Simulation summary

Calculations on Ca2GaSn in P4/mmm with PET-OMat-S (machine-learned potential) (remark: without LO-TO splitting) yield a highest-frequency Γ mode without LO–TO splitting of 206 1/cm.

With PET-OMat-S (machine-learned potential), we obtain for rhombohedral GaAl<sub>2</sub>B<sub>2</sub>As<sub>5</sub> in R3m an atomic volume of 20 Å³/atom.

Calculations on PbSiO4 in P2221 with MS1 yield a theoretical smallest valence-to-conduction band gap at the same k-point of 1.767 eV.

With DFT (PBEsol), we obtain for orthorhombic LaMn<sub>2</sub>SbAs in Cmcm an atomic volume of 19 Å³/atom.

Calculations on Heusler ScPd<sub>2</sub>Sn in Fm-3m (+3% uniaxial strain along [001]) with DFT (PBEsol) yield a room-temperature resistivity of 54 micro-ohm cm. Measurements on unstrained ScPd2Sn (Fm-3m) find a resistivity of 86.38 μΩ cm (polycrystal, 300 K, ac van der Pauw four-probe).

Calculations on rhombohedral Ga<sub>4</sub>Al<sub>3</sub>PAs<sub>6</sub> in R3m with DFT (r2SCAN) yield a theoretical smallest valence-to-conduction band gap at the same k-point of 1.399 eV.

Calculations on triclinic Co<sub>4</sub>SbAs<sub>3</sub>S<sub>4</sub> in P1 with hybrid DFT (HSE06) yield an atomic volume of 15 Å³/atom.

With DD-RSH-CAM, we obtain for Mg3Zn2Se2Te3 in R3m (+3% biaxial strain in the (10-10) plane, other dimensions held) a theoretical smallest valence-to-conduction band gap at the same k-point of 2.136 eV.

With HSE12, we obtain for monoclinic nitrosyl chloride in P2<sub>1</sub>/c (at 4 GPa) a theoretical E<sub>gap</sub> of 3.0 eV.

With HISS+SOC, we obtain for tetragonal TiRuCoP<sub>2</sub> (titanium ruthenium cobalt phosphide) in I-4m2 a near-Fermi-level density of states (DOS, window half-width ≈ 0.2 eV) of 0.262 states/eV per atom.

Calculations on cubic Mg<sub>3</sub>HgTe<sub>4</sub> (magnesium mercury telluride) in P-43m (at 2 GPa) with PBEsol+D3 (remark: without LO-TO splitting) yield a highest-frequency Γ mode without LO–TO splitting of 298 1/cm.

With DFT (PBEsol), we obtain for rhombohedral ScIn<sub>3</sub>GaN<sub>5</sub> (scandium indium gallium nitride) in R3m (-2.25% biaxial strain in the (0001) plane) a strain energy of 13.33 meV/atom and an average in-plane stress (σ<sub>xx</sub> + σ<sub>yy</sub>)/2 (tensile > 0) of -6.768 GPa.